DFT results

compound & space group & system & functional & remark & result & measured \\
\hline
MgZn2S3 & Cc & +5.4% shear strain between [001] and [010] & DFT (LDA) & - & harmonic average of the effective mass of holes over crystal directions 0.460 m₀; strain energy E$_s$ 6.078 meV atom⁻¹; shear stress component 1.830 GPa & - \\
ordered LiTa$_{0.5}$Nb$_{0.5}$O$_3$ & #148 & - & DFT-PBE & - & m$_e$* 0.62 m₀ & - \\
Ta$_2$Ru$_2$Ni$_3$Si$_8$ & #160 & - & MACE-MPA-0 (machine-learned potential) & - & min. optical phonon freq. at Γ (imag. as negative) 35.01 cm⁻¹ & - \\
WSe$_3$ & #127 & -1.5% biaxial strain parallel to (001) & PBE+D3(BJ) & - & volume per atom 32.7 Å³ per atom & - \\
ordered Si$_{0.5}$Ge$_{0.5}$O$_2$ & #14 & +2.25% biaxial strain parallel to (001) & DFT-PBEsol & - & harmonic average of the effective mass of holes over crystal directions 1.322 m₀ & - \\
TiAl3-type TaGa$_3$ & - & +1% biaxial strain parallel to (001) & DFT-PBEsol & without LO-TO splitting & highest Γ-point phonon frequency 216 cm⁻¹ & - \\
PtPdSi & #216 & - & DFT-PBEsol & - & density of states within about 0.2 eV of the Fermi energy 0.458 states/eV per atom; mean Fermi velocity ⟨v$_F$⟩ 6.350 10⁵ m/s & - \\
ordered Mo$_{0.375}$W$_{0.625}$N & #164 & - & revPBE & doubtful: it includes the strain energy of another functional's geometry & total energy with respect to the Cm-ordered phase 8.602 meV atom⁻¹ & - \\
CuSbBr$_4$ & - & nanosheet & AM05 & - & E$_{vac}$ − E$_{CBM}$ 4.17 eV & - \\
H4ScNF4 & I4/mcm & - & CHGNet 0.3.0+D3(BJ) (machine-learned potential) & - & volume per atom 10.1 Å³ per atom & H4ScNF4 (Pnma): volume = 10.73 Å³/atom (93 K, diffraction) \\
Mn3Ga & Pm-3m & - & DFT-PBEsol & - & density of states within about 0.2 eV of the Fermi energy 1.366 states/eV per atom; mean Fermi velocity ⟨v$_F$⟩ 2.042 10⁵ m/s; spin polarization ratio near the Fermi energy 51.27 %; maximum local spin moment 1.410 Bohr magnetons & Mn3Ga (D0_22, I4/mmm): ordered moment = 3.29 μB (for Mn, 2b site, total magnitude, tilted 21 deg from c-axis, neutron diffraction) \\
CaF$_2$ & #225 & - & DFT (LDA) & - & isotropic shear modulus μ (Hill approximation) 47.02 GPa; Young's modulus (Voigt–Reuss–Hill average) 122.3 GPa; elastic tensor component C$_{11}$ 186.2 GPa; elastic tensor component C$_{12}$ 60.37 GPa; elastic tensor component C$_{44}$ 38.64 GPa & shear modulus = 40.9 GPa (polycrystal), Young's modulus = 111 GPa (polycrystal, conventional grain size), C11 = 165 GPa (single crystal, 220 K), C12 = 44.8 GPa (fluorite, single crystal, 298 K), C44 = 33.8 GPa (298 K, ultrasonic pulse superposition) \\